{"formula": "orthorhombic EuNi5AsP2", "sg": "Cmcm, No. 63", "xc": "PBE+U", "volume [A^3/atom]": 14.0}
{"formula": "rhombohedral Ru3CuGa4", "sg": "R-3m, No. 166", "case": "12 GPa", "xc": "DFT (PBEsol)", "volume [A^3/atom]": 12.7}
{"formula": "cubic P", "sg": "Pa-3, No. 205", "xc": "r2SCAN+D3(BJ)", "volume [A^3/atom]": 35.0, "experimental value": "P (Cmce): volume = 19.03 Å³/atom (293 K, diffraction)"}
{"formula": "Zr8OsRu", "sg": "P-1", "xc": "hybrid DFT (HSE06)", "volume [A^3/atom]": 20.7}
{"formula": "cubic Li2ScRuO6", "sg": "Fm-3m, No. 225", "xc": "MACE-MPA-0 (machine-learned potential)", "volume [A^3/atom]": 12.2}
{"formula": "monoclinic LaLuCu2O5", "sg": "Cm, No. 8", "case": "+1.2% [010] uniaxial strain", "xc": "DFT (PBEsol)", "volume [A^3/atom]": 12.8}
{"formula": "orthorhombic SiI3At", "sg": "Pmn2_1, No. 31", "xc": "HSE06+D3", "volume [A^3/atom]": 48.9}
{"formula": "Fe2Ir", "sg": "Cmcm", "xc": "MACE-MPA-0 (machine-learned potential)", "remark": "not the ground state", "volume [A^3/atom]": 12.9}
{"formula": "monoclinic CdHg3Ge2Si2P8", "sg": "C2, No. 5", "xc": "DFT (r2SCAN)", "volume [A^3/atom]": 22.1}
{"formula": "Na2TeO4", "sg": "I4/mmm", "xc": "DFT (r2SCAN)", "volume [A^3/atom]": 12.8, "experimental value": "Na2TeO4 (Pbcn): volume = 13.22 Å³/atom (diffraction)"}
{"formula": "trigonal ZnCdSeTe", "sg": "P3m1, No. 156", "xc": "PET-OMat-S (machine-learned potential)", "volume [A^3/atom]": 29.7}
{"formula": "orthorhombic ZrPtSb", "sg": "Pnma, No. 62", "xc": "PET-OMat-S (machine-learned potential)", "volume [A^3/atom]": 20.0}